First-principles data

1. YScAu2Pb2 (space group P3m1): rev-vdW-DF2 (remark: doubtful: the average over energy may be far from the value at the Fermi level itself, and can even change the other way) DOS within ~0.2 eV of EF 0.242 states/eV per atom
2. Cu2LuMg (space group P4/mmm, tetragonal): r2SCAN DOS within ~0.2 eV of EF 0.458 states/eV per atom, mean carrier speed at the Fermi energy 6.739 10⁵ m/s, structural energy difference relative to the Fm-3m form 40.17 meV per atom
3. Co2Sc3Zn (space group P4/mmm, tetragonal): r²SCAN-L (remark: not the ground state; doubtful) DOS within ~0.2 eV of EF 0.605 states/eV per atom
4. Ca2Cr2O5 (space group P4/mmm, tetragonal): OFR2 (remark: not the ground state) DOS within ~0.2 eV of EF 0.514 states/eV per atom, spin polarization near the Fermi level 98.32 %, maximum atom-resolved spin moment 2.685 Bohr magnetons
5. D023 MnPd3 (space group I4/mmm, tetragonal): PBEsol (remark: not the ground state) DOS within ~0.2 eV of EF 0.974 states/eV per atom, spin polarization near the Fermi level 7.94 %, maximum atom-resolved spin moment 3.954 Bohr magnetons [lab value: ordered moment 4 μB (powder, for Mn, neutron diffraction)]
6. AlGaPt2Zr2 (space group P-6m2, hexagonal): HSE06 DOS within ~0.2 eV of EF 0.445 states/eV per atom
7. OTi6 (space group P-31m, trigonal), (11-20)-plane biaxial strain: -2.4%: r2SCAN DOS within ~0.2 eV of EF 0.698 states/eV per atom, ⟨σ∥⟩ (tension positive) -6.500 GPa
8. NbPd2 (space group Immm, orthorhombic), (001) in-plane biaxial strain of +2.4%, no out-of-plane cell relaxation: r2SCAN DOS within ~0.2 eV of EF 0.627 states/eV per atom, mean carrier speed at the Fermi energy 5.331 10⁵ m/s, elastic strain energy 25.45 meV per atom, ⟨σ∥⟩ (tension positive) 10.18 GPa